Computed values

Q: What does DFT-LDA give for Mg5ZnO6 (magnesium zinc oxide) (space group No. 65) (ε_biax = +1% in the (001) plane)?
A: The atomic volume is 9.4 A^3/atom.

Task: estimate the GGA-PBEsol result for Sc (space group No. 166) (ε_biax = +2% in the (0001) plane).
Answer: atomic volume 24.3 A^3/atom
Measurements on unstrained Sc (P63/mmc) find a volume of 25.00 Å³/atom (diffraction).

Q: What does MACE-MPA-0 (machine-learned potential) give for Nowotny–Juza LiPZn?
A: The atomic volume is 15.9 A^3/atom.
As measured, it has a volume of 16.08 Å³/atom (diffraction).

Task: estimate the GGA-PBEsol result for GeO4Si (space group No. 82).
Answer: atomic volume 15.5 A^3/atom

Q: What does EAM (force field) give for Co2Ni3Cu3 intermetallic (space group No. 99) (ε_biax = +1% in the (110) plane)?
A: The atomic volume is 11.4 A^3/atom.

Task: estimate the MACE-MPA-0 (machine-learned potential) result for Pt2CoPdSi8 (platinum cobalt palladium silicide) (space group No. 166).
Answer: atomic volume 15.5 A^3/atom

Task: estimate the GGA-PBEsol result for Fe2Co3Ni3 intermetallic (space group No. 99) (uniaxially strained by -0.5% along [001]).
Answer: atomic volume 10.6 A^3/atom

Q: What does r2SCAN meta-GGA give for Au2AgSn intermetallic (space group No. 187) (ε_biax = +0.8% in the (0001) plane)?
A: The atomic volume is 21.9 A^3/atom.

Task: estimate the GGA-PBEsol result for colquiriite-type CaCrF6Li (spin polarization neglected).
Answer: atomic volume 12.1 A^3/atom

Task: estimate the PET-OMAD-S (machine-learned potential) result for TaNb intermetallic (space group No. 65).
Answer: atomic volume 17.6 A^3/atom

Q: What does PET-MAD-S 1.6 (machine-learned potential) give for PbSi3C2Ge2 (space group Cmm2)?
A: The atomic volume is 17.0 A^3/atom.

Task: estimate the GGA-PBE result for Co4NiSi10 (cobalt nickel silicide) (space group No. 12).
Answer: atomic volume 12.9 A^3/atom